First-principles data

hexagonal ZrIrAl in P6_3/mmc by rev-vdW-DF2 -> volume 17 Å³/atom
cubic AlN in F-43m by r2SCAN+rVV10 -> volume 10 Å³/atom; vs experiment: AlN (P63mc): volume = 10.43 Å³/atom (diffraction)
Ga2Al4AsSb5 in P3m1 by mBEEF -> volume 28 Å³/atom
orthorhombic TiCuZnSn in Pmmm by r2SCAN -> density 7.721 g/cm³, mean distance to the nearest neighbour 2.798 Å, lattice constant a 3.903 Å, lattice constant b 4.009 Å, lattice constant c 4.061 Å, mean distance from the Sn site to its 12 nearest neighbours 2.822 Å
cubic TiV3CN3 in Pm-3m by SevenNet-l3i5 (machine-learned potential) -> shear modulus (Hill average) 88.93 GPa, Young's modulus (Hill average) 241.7 GPa, elastic constant C11 524.8 GPa, elastic constant C12 166.3 GPa, elastic constant C44 53.33 GPa, Poisson's ratio (Hill average) 0.359
triclinic Ga2In2TeS3Se2 in P1 by HSE06 -> energy of formation -0.6 eV/atom
orthorhombic Cd2STe in Pmn2_1, pressurized to 1.5 GPa by LDA -> volume 28 Å³/atom
Co2FeAl in Fm-3m, -3.6% uniaxial strain along [001], other dimensions held by PBEsol (remark: without LO-TO splitting) -> top optical phonon 388 cm-1
orthorhombic Zr2AuCu in Cmmm by HSE06 -> lowest optical phonon at the zone centre (negative if imaginary) 69.82 cm⁻¹
cubic TaNbMo2 in Fm-3m by rSCAN -> mean Fermi velocity 7.598 10⁵ m/s, energy relative to the P4/mmm structure 2.67 meV/atom
In5AlN4As2 in P3m1 by r2SCAN -> energy of formation -0.1 eV/atom
rhombohedral Ge2LaNbO6 in R3 by r2SCAN+rVV10 -> volume 14 Å³/atom
rhombohedral GeTe in R-3m by r2SCAN+rVV10 -> volume 28 Å³/atom; vs experiment: GeTe (Fm-3m): volume = 26.81 Å³/atom (diffraction)
monoclinic Al3BNP3 in Cm by HSE06 -> lattice constant a 11.67 Å, lattice constant b 3.495 Å, lattice constant c 6.164 Å, density 2.657 g/cm³, mean distance to the nearest neighbour 1.980 Å, β of the conventional cell 98.94 °
orthorhombic Au5Ag in Cmmm, uniaxial strain ∥ [010]: +0.5% by r2SCAN -> lowest optical phonon at the zone centre (negative if imaginary) 58.48 cm⁻¹
orthorhombic ZnSnO3 in Amm2 by MACE-MPA-0 (machine-learned potential) -> shear modulus (Hill average) 22.62 GPa, Young's modulus (Hill average) 61.27 GPa, Poisson's ratio (Hill average) 0.354, longitudinal speed of sound in a polycrystal 4.748 km/s, transverse speed of sound in a polycrystal 2.255 km/s, elastic Debye temperature 291.9 K
trigonal GeRu2O6 in P-31m by r2SCAN (remark: without LO-TO splitting) -> top optical phonon 782 cm-1
tetragonal Fr2AgBiBr2Cl4 in I4/mmm by r2SCAN -> volume 34 Å³/atom
rhombohedral CsLuO2 in R-3m by r2SCAN (remark: without LO-TO splitting) -> top optical phonon 482 cm-1
cubic AlAs, (111) biaxial strain, ε = -2% by PBEsol+D4 -> volume 22 Å³/atom; vs experiment: unstrained AlAs (F-43m): volume = 22.67 Å³/atom (diffraction)
orthorhombic Sr2IrPtCN in F222 by r2SCAN+SOC -> volume 19 Å³/atom
RbNa2Sc3Se6 in Cm by PBEsol -> shear modulus (Hill average) 22.94 GPa, Young's modulus (Hill average) 58.62 GPa, Poisson's ratio (Hill average) 0.278, longitudinal speed of sound in a polycrystal 4.212 km/s, transverse speed of sound in a polycrystal 2.337 km/s
triclinic SrInF5 in P-1 by PBEsol -> bulk modulus 49 GPa
tetragonal K3VO4 in I-42m, (001) biaxial strain, ε = -2% by r2SCAN -> static permittivity 5